Simulation summary

- Co1 Ru1 Si3 V1 (R3m), P = 6 GPa: DFT (PBEsol) (remark: without LO-TO splitting) highest optical phonon frequency at Γ 388 cm^-1
- SrIn5 (P6/mmm): DFT (r2SCAN) atomic volume 27.7 A^3/atom
- Ag1 Pb2 S4 Y1 (P2/m): DFT (LDA) E_f -0.97 eV per atom
- sodium tetraiodoindate (I4̄): r2SCAN+rVV10 (remark: doubtful: it includes the strain energy of another functional's geometry) E_f -1.10 eV per atom
- Ba2 Cl2 F1 H1 (P4̄m2): optPBE-vdW electron band mass 0.60 m0
- Hf2 O6 Pb1 Sr1 (Imm2): DFT (PBEsol) atomic volume 13.6 A^3/atom
- HfZrSn2S8 (I-4m2): r2SCAN+SOC atomic volume 23.7 A^3/atom
- Ca1 Fe1 O1 Te1 (P2₁/m), in the CaFeOSe lattice: r2SCAN+rVV10 (remark: doubtful: differences from other cells or methods may come from unequal k-meshes, smearings or other settings) maximum site-projected spin moment 3.152 μB
- ordered AlP₀.₅As₀.₂₅Sb₀.₂₅ (Amm2): DFT (PBEsol) atomic volume 23.0 A^3/atom
- Ca1 Cu1 F6 (R3̄), +1.6% biaxial strain in (0001), no Poisson relaxation: DFT (PBEsol) minimum optical phonon frequency ω_min at the Γ point (imaginary modes negative) 95.64 cm^-1
- O7 Si2 V1 Zr1 (C2): hybrid DFT (HSE06) maximum site-projected spin moment 2.421 μB
- 3C-carborundum (F4̄3m), +0.75% [110]/[001] shear strain: DFT (r2SCAN) static relative permittivity 9.8 [experiment: unstrained SiC (3C, F-43m): static permittivity 9.7 (298 K)]
- ZnPt5P (P4/mmm): DFT (PBEsol) (remark: without LO-TO splitting) highest optical phonon frequency at Γ 350 cm^-1
- ordered Cd₀.₇₅Zn₀.₂₅S₀.₇₅Te₀.₂₅ (R3m): PET-OMAD-S (machine-learned potential) (remark: without LO-TO splitting) highest optical phonon frequency at Γ 275 cm^-1
- Co1 F6 Pt1 (R3̄), under biaxial strain of -1.6% in the (101̄0) plane: DFT (r2SCAN) maximum site-projected spin moment 2.684 μB, energy relative to the unstrained structure 1.682 meV/atom, mean in-plane stress σ∥ (positive = tensile) -1.363 GPa
- ordered RbAl₀.₂₅Ga₀.₇₅Si₀.₅Ge₀.₅ (Imm2): hybrid DFT (HSE06) (remark: doubtful: the k-mesh, or the interpolation on it, may be too coarse) calculated bandgap 0.55 eV
- Sr3CaO4 (Pm-3m), +0.5% uniaxial strain along [001]: DFT (r2SCAN) minimum optical phonon frequency ω_min at the Γ point (imaginary modes negative) 88.03 cm^-1
- Al1 Nb2 W3 (R3̄m), in the Nb₂V₃Al lattice: DFT (r2SCAN) room-temperature resistivity 13.9 μΩ cm
- As3 Sb1 Sc6 Se2 (C2): DFT (PBEsol) θD from the mean sound velocity 394.7 K
- As1 Ga6 N1 P4 (R3): GAM calculated bandgap 0.61 eV
- Heusler MnCo₂Ge, -0.8% [111] uniaxial strain: MACE-MPA-0 (machine-learned potential) minimum optical phonon frequency ω_min at the Γ point (imaginary modes negative) 207.6 cm^-1
- Fe1 In1 Zr2 (P4/mmm): hybrid DFT (HSE06) (remark: doubtful: it relaxed to a cell whose proportions differ from the given one's by over 8%) magnetization M 0.25 Bohr magnetons per atom
- ordered Ba₂ZnSb₁.₅P₀.₅ (Cm): MACE-MPA-0 (machine-learned potential) bulk elastic modulus 35 GPa
- GdNiAs (P63/mmc): DFT (PBEsol) minimum optical phonon frequency ω_min at the Γ point (imaginary modes negative) 58.03 cm^-1
- ZnAl2SnAs4 (I-42m): DFT (LDA) minimum optical phonon frequency ω_min at the Γ point (imaginary modes negative) 74.42 cm^-1
- Hf1 Mo1 Zn4 (F4̄3m): DFT (r2SCAN) density ρ 10.07 g/cc, nearest-neighbor distance averaged over all atoms 2.635 angstrom, unit-cell parameter a 7.071 angstrom, mean distance d_avg of the 16 nearest atoms from the Hf site 2.965 angstrom
- B1 Ga2 P3 (Cmc2₁), -0.75% [010] uniaxial strain: hybrid DFT (HSE06) calculated minimum direct energy gap 2.319 eV
- antiperovskite La₃InO (Pm3̄m), +0.75% [110] uniaxial strain: DFT (r2SCAN) density ρ 6.887 g/cc, nearest-neighbor distance averaged over all atoms 2.753 angstrom, minimum distance from In to its nearest neighbors 3.588 angstrom, longest In–X distance (X = first-shell neighbor) 3.623 angstrom, mean lateral strain ε_lat -0.198 %
- ordered AlAs₀.₈Sb₀.₂ (I4̄), +1.6% [001] uniaxial strain, lateral dimensions fixed: MGGAC calculated bandgap 2.16 eV
- 2H-indium monoarsenide, +2% [112̄0] uniaxial strain, lateral dimensions fixed: GFN1-xTB (tight binding) (remark: without LO-TO splitting) highest optical phonon frequency at Γ 225 cm^-1 [experiment: InAs (P63mc): highest zone-centre phonon 217.2 cm⁻¹ (nanostructure, 78 K, Raman scattering)]
- Ba3 O7 Sr4 (Immm), -2.4% [001] uniaxial strain: DFT (PBEsol) energy relative to the unstrained structure 3.972 meV/atom, longitudinal stress in uniaxial tension (+) or compression (−) -2.878 GPa
- Al1 Ga2 Ge1 (P4/mmm): DFT (PBEsol) bulk resistivity × MFP, c direction 5.789 10⁻¹⁶ Ω m²